{"formula": "Pb4SnS4Se(100) surface", "sg": "I4mm", "case": "thickness t = 8.5 Å", "xc": "r²SCAN+rVV10", "remark": "doubtful: it includes the strain energy of another functional's geometry", "surface energy σ [J/m²]": 0.4}
{"formula": "Si5C3Ge2", "sg": "Cm", "case": "bismuth atom occupying a silicon lattice site (BiSi) (site 5 of 5), substitution level 1/15", "xc": "GGA-PBEsol", "D(E) averaged from about 0.4 eV below to about 0.4 eV above EF [states/eV per atom]": 0.152}
{"formula": "NiAl3", "sg": "Cmmm", "case": "neutral aluminum vacancy (VAl) (next to 8 Al and 4 Ni), simulation box of 32 atoms", "xc": "r²SCAN", "D(E) averaged from about 0.4 eV below to about 0.4 eV above EF [states/eV per atom]": 0.368}
{"formula": "NaAlI4", "sg": "Pnma", "case": "neutral I vacancy (site 1 of 3), 24-atom cell", "xc": "HSE06@PBE", "calculated largest spacing between adjacent energy levels near the Fermi level [eV]": 1.629, "calculated energy gap between occupied and unoccupied states [eV]": 1.629, "net spin magnetic moment per cell [μ_B]": 1, "largest single-site spin moment (m_max) [μ_B]": 0.205}
{"formula": "CdAg", "sg": "P-6m2", "measured": "CdAg (Pm-3m): volume 18.46 Å³/atom (diffraction)", "xc": "GGA-PBEsol", "volume per atom [A^3/atom]": 18}
{"formula": "zinc-blende SiC", "xc": "GGA-PBEsol", "enthalpy of mixing ΔH_mix with respect to pure Fd-3m carbon and Fd-3m silicon [meV atom⁻¹]": -254.9}
{"formula": "AlPS4", "sg": "I222", "case": "iodine atom occupying a sulfur lattice site (IS), dopant: I, 4.17%", "xc": "rev-vdW-DF2", "a-axis lattice constant [angstrom]": 5.674, "b-axis lattice constant [angstrom]": 5.732, "length of lattice vector c [angstrom]": 9.244, "doped-site bond distance d_avg, averaged over the 2 nearest neighbours [angstrom]": 2.791, "change in cell volume per atom [%]": 3.779}
{"formula": "Sn2Si4CGe5", "sg": "P1", "case": "bismuth atom occupying a tin lattice site (BiSn) (site 1 of 2), substitution level 1/4", "xc": "GGA-PBEsol", "remark": "doubtful: it includes the strain energy of another functional's geometry", "energy of substitution [eV]": 0.9}
{"formula": "Hf2ZrTiN4", "sg": "I4/mmm", "case": "carbon atom occupying a nitrogen lattice site (CN) (next to 2 Hf, 2 Ti and 2 Zr), substitution level 1/16", "xc": "GGA-PBEsol", "energy of substitution [eV]": 1.7}
{"formula": "As4S3Se3", "sg": "Cm", "case": "sheet, 1-layer-thick film", "xc": "r²SCAN+rVV10", "remark": "doubtful", "E_vac − E_VBM [eV]": 5.4}
{"formula": "Y4Al2SnPbSi4", "sg": "P-1", "xc": "GGA-PBEsol", "volume per atom [A^3/atom]": 21}
{"formula": "α-ZrSi", "measured": "formation enthalpy -37 kcal/mol, or -0.802 eV/atom (FeB type, 298 K)", "xc": "GGA-PBE", "E_form [eV atom⁻¹]": -1.0}
{"formula": "RhSi", "case": "(010) film, about 9 Å thick", "xc": "GGA-PBE", "electron work function [eV]": 4.5}
{"formula": "In2CS", "sg": "R3m", "xc": "MACE-MPA-0 (machine-learned potential)", "G_VRH [GPa]": 15.45, "VRH Young's modulus [GPa]": 38.59, "single-crystal elastic constant C11 [GPa]": 88.24, "single-crystal elastic constant C12 [GPa]": 32.08, "single-crystal elastic constant C13 [GPa]": 2.96, "single-crystal elastic constant C33 [GPa]": 27.35}
{"formula": "CdZnSiO4", "sg": "I212121", "case": "nitrogen atom occupying an oxygen lattice site (NO) (site 2 of 2), substitution level 1/16", "xc": "PBEsol+D3(BJ)", "net spin magnetic moment per cell [μ_B]": 1, "largest single-site spin moment (m_max) [μ_B]": 0.707}
{"formula": "Pt3Zn3Ge2", "sg": "Pm", "case": "magnesium atom occupying a zinc lattice site (MgZn) (next to 5 Pt and 1 Zn), dopant: Mg, 16.7%", "xc": "GGA-PBEsol", "a-axis lattice constant [angstrom]": 5.388, "b-axis lattice constant [angstrom]": 4.163, "length of lattice vector c [angstrom]": 5.543, "doped-site bond distance d_avg, averaged over the 6 nearest neighbours [angstrom]": 2.697, "change in cell volume per atom [%]": -0.377}
{"formula": "WSiC2(11-20) surface", "sg": "P3m1", "case": "thickness t = 6.2 Å", "xc": "r²SCAN", "remark": "doubtful: it includes the strain energy of another functional's geometry", "surface energy σ [J/m²]": 2.1}
{"formula": "Hf5TiCr2N8", "sg": "I4/mmm", "xc": "vdW-DF2", "D(E) averaged from about 0.4 eV below to about 0.4 eV above EF [states/eV per atom]": 0.371, "spin polarisation of the electronic states near the Fermi level [%]": 10.02, "largest single-site spin moment (m_max) [μ_B]": 2.766}
{"formula": "SnPtS4", "case": "sheet", "xc": "GGA-PBEsol", "me* [m_e]": 0.56}
{"formula": "Hg3O2Cl2", "sg": "P21/c", "case": "(001) surface, 9.6 Å film", "xc": "HSE06@PBE", "remark": "doubtful: the cells may differ in a second way, such as a distortion that only some of them made, so their differences needn't come from the stated change", "E_vac − E_VBM [eV]": 8.2}
{"formula": "Hf3TiC4", "sg": "R-3m", "case": "neutral interstitial boron (B_i), relative to the pure elements, supercell of 32 atoms", "xc": "GGA-PBEsol", "remark": "doubtful: it includes the strain energy of another functional's geometry", "defect formation enthalpy ΔHf [eV]": 2.5}
{"formula": "In3NP2(11-20) surface", "sg": "P3m1", "case": "thickness t = 7.9 Å", "xc": "r²SCAN+D4", "E_vac − E_VBM [eV]": 5.4}
{"formula": "Nb2CAs MAX phase", "case": "neutral arsenic vacancy (VAs), simulation box of 32 atoms", "xc": "vdW-DF-C09", "D(E) averaged from about 0.4 eV below to about 0.4 eV above EF [states/eV per atom]": 0.398}
{"formula": "LuInTa2O8", "sg": "P2", "xc": "SevenNet-l3i5 (machine-learned potential)", "G_VRH [GPa]": 61.41, "VRH Young's modulus [GPa]": 162.8, "maximum phonon frequency at Γ (simulation cell) [cm^-1]": 785.4, "ΔH_mix relative to InTaO4 (P2/c) and LuTaO4 (P2/c) [meV atom⁻¹]": 0.629, "νH": 0.325, "polycrystalline longitudinal elastic wave velocity vl [km/s]": 5.265}
{"formula": "full-Heusler TiRu2Al(110) surface", "case": "thickness t = 4.3 Å", "xc": "GGA-PBEsol", "calculated VBM–CBM gap [eV]": 0.0}
{"formula": "Y2ScAlN4", "sg": "R-3m", "case": "neutral Al-on-Sc antisite, 32-atom cell, from the pure elements", "xc": "MACE-MPA-0 (machine-learned potential)", "defect formation enthalpy ΔHf [eV]": 2.7}
{"formula": "SrCo2P2(101) surface", "sg": "I4/mmm", "case": "thickness t = 7.1 Å", "xc": "r²SCAN", "electron work function [eV]": 4.2}
{"formula": "Ga4TeSe3", "sg": "P3m1", "case": "biaxially strained by +2.4% in the (0001) plane", "xc": "PBE+D3(BJ)", "a-axis lattice constant [angstrom]": 3.949, "length of lattice vector c [angstrom]": 15.64}
{"formula": "TiO2", "sg": "P3221", "measured": "TiO2 (P42/mnm): volume 10.38 Å³/atom (diffraction)", "xc": "SevenNet-l3i5+D3(BJ) (machine-learned potential)", "volume per atom [A^3/atom]": 17}
{"formula": "Ga2BSbP2", "sg": "P1", "xc": "LDA", "volume per atom [A^3/atom]": 18}
{"formula": "Mg6S5Se", "sg": "P3m1", "case": "As substituting for Se, 1 in 4", "xc": "GGA-PBEsol", "remark": "doubtful: the moment doesn't fit the electron count, so bands are partly filled on this k-mesh", "net spin magnetic moment per cell [μ_B]": 0.778, "largest single-site spin moment (m_max) [μ_B]": 0.244}
{"formula": "HfSnO4", "sg": "Cmmm", "case": "neutral oxygen vacancy (VO) (next to 1 Hf and 2 Sn), in-plane biaxial strain of +1.6%, (100)-oriented ({110} in the tetragonal setting), supercell size 24 atoms, elemental reference states", "xc": "GGA-PBE", "defect formation enthalpy ΔHf [eV]": 4.2}